r2SCAN+D3(BJ) gives triclinic Si2Sb2Te3Se3 (space group P1, No. 1) a density of 5.182 g/cm³, a mean distance to the nearest neighbour of 2.480 Å, a lattice constant a of 6.925 Å, a lattice constant b of 6.952 Å, a lattice constant c of 8.052 Å and a mean distance from Te to its nearest neighbour of 2.526 Å. PET-OMat-S (machine-learned potential) gives cubic Ba3AsBr3 (space group Pm-3m, No. 221) a formation energy of -1.94 eV/atom. r²SCAN predicts that tetragonal Ca2OTe (space group I-42d, No. 122) has a mean electron effective mass of 0.28 m_e. Stillinger-Weber (force field) predicts that tetragonal Cd2STe (space group P-4m2, No. 115) (+3.6% axial strain along [100] at fixed cross-section) has an energy relative to the unstrained cell of 9.406 meV/atom and a uniaxial stress, positive in tension of 2.873 GPa. SevenNet-0 (machine-learned potential) predicts that Li2Al (space group Cmcm) (remark: without LO-TO splitting) has a highest zone-center phonon frequency of 366 cm-1. HSE06+D3(BJ) predicts that NaNCO (space group Cmcm) has a lowest optical phonon at the zone centre (negative if imaginary) of 97.17 cm⁻¹. HSE12+SOC predicts that triclinic Al2SeSBr2 (space group P-1, No. 2) has a calculated band gap of 4.57 eV. rev-vdW-DF2 gives trigonal MoZrHfTe6 (space group P3m1, No. 156) a density of states within about 0.2 eV of the Fermi level of 0.430 states/eV per atom. DD-RSH-CAM gives RbAu2SbSe4 (space group I222) (at 1.5 GPa) a calculated smallest direct gap of 1.732 eV. r²SCAN predicts that CrB-type calcium monosilicide (space group Cmcm, No. 63) (-3% axial strain along [100] at fixed cross-section) (remark: without LO-TO splitting) has a highest zone-center phonon frequency of 385 cm-1. Measurements on CaSi (Cmcm) find a highest zone-centre phonon of 355.9 cm⁻¹ (film, micro-Raman at room temperature). DD-r2SCANH predicts that rhombohedral tetraaluminium tricarbide (under biaxial strain of -1% in the (10-10) plane) has a calculated smallest direct gap of 3.089 eV. rMS-RPBEl gives monoclinic AlNaSe2O8 (space group C2/m, No. 12) a volume of 14.1 Å³/atom.